Simulation summary

Compound & Symmetry & System & Method & Remark & Calculated smallest direct gap [eV] & observed \\
\hline
post-perovskite Ga₂O₃ & - & - & PBEsol & - & 1.488 & Ga2O3 (β, C2/m): smallest direct gap 4.9 eV (ARPES) \\
ScLuO₃ (scandium lutetium oxide) & P3m1, no. 156 & - & PBEsol & doubtful & 4.152 & - \\
Ca3SiS & P3m1 & at 2 GPa & r2SCAN & - & 1.034 & - \\
S & P3₂21, no. 154 & - & B3LYP & - & 3.573 & - \\
InAlPSb & Pmm2, no. 25 & - & GW (G₀W₀@LDA) & - & 0.515 & - \\
AlF₃ (aluminum fluoride) & Pm3̄m, no. 221 & -2% biaxial strain in the (001) plane & GW (G₀W₀@PBE) & - & 13.55 & unstrained AlF3 (R-3c): band gap 11.0 eV (approximate value) \\
Sc₃In₂Al₃N₈ (scandium indium aluminum nitride) & C2/m, no. 12 & C2/m order with 67% unlike pairs & HSEsol & - & 2.821 & - \\
Mo₃S₄Se₂ & - & atomically thin sheet, -1% biaxial strain in its plane & HSE06@PBE & - & 2.485 & - \\
Ba₃PbSn₄O₁₂ (barium lead tin oxide) & Pmm2, no. 25 & - & HSE06@PBE & - & 2.807 & - \\
InGa₅P₃As₃ & P3m1, no. 156 & at 3 GPa & LDA & - & 0.493 & - \\
WMo₂O₆ (tungsten molybdenum oxide) & P3m1, no. 156 & - & r²SCAN+rVV10 & - & 1.434 & - \\
SrBiO₂Cl & Cmcm, no. 63 & on the lattice of SrBiO2Br & PBEsol & - & 3.372 & unstrained SrBiO2Cl (Cmcm): band gap 3.5 eV (powder) \\
BiSbS₃ & - & atomically thin sheet & HSE06 & - & 1.914 & - \\
zinc-blende GaAs & F-43m & +2.25% shear strain between [110] and [001] & PBE & doubtful: the gap is so narrow that the bands may be crossed or inverted & 0.101 & unstrained GaAs (sphalerite, F-43m): band gap 1.42 eV (298 K) \\
BaPbSn2O6 & P4/mmm & - & r2SCAN & - & 2.604 & - \\
Sr₃HfTi₂O₉ (strontium hafnium titanium oxide) & P4/mmm, no. 123 & - & r2SCAN & - & 2.569 & - \\
wurtzite SiC & - & - & PBE0@PBE & - & 5.699 & SiC (3C, F-43m): smallest direct gap 6.0 eV (298 K) \\
PNbS₄ & I4̄, no. 82 & -1% biaxial strain in the (001) plane & r2SCAN & doubtful: the gap is so narrow that the bands may be crossed or inverted & 0.311 & - \\
Hf3TiO8 & Cmmm & - & RPBE & - & 1.643 & - \\
CuBr (copper bromide) & - & atomically thin sheet & HSE06 & - & 3.251 & - \\
Zn₂SSe & P3m1, no. 156 & +1% biaxial strain in the (0001) plane & PBE & - & 1.299 & - \\
CsNaF₂ (cesium sodium fluoride) & P4/mmm, no. 123 & - & HSEsol & - & 5.984 & - \\
GaAlO₃ (gallium aluminum oxide) & Cm, no. 8 & +2% uniaxial strain along [001] & HSE06@PBE & - & 5.107 & GaAlO3 (alloy, R-3c): band gap 6.45 eV (film, XPS energy-loss onset) \\
spinel CdGa₂O₄ & - & - & PBE0@PBE & - & 3.801 & band gap 3.5 eV (powder, diffuse reflectance) \\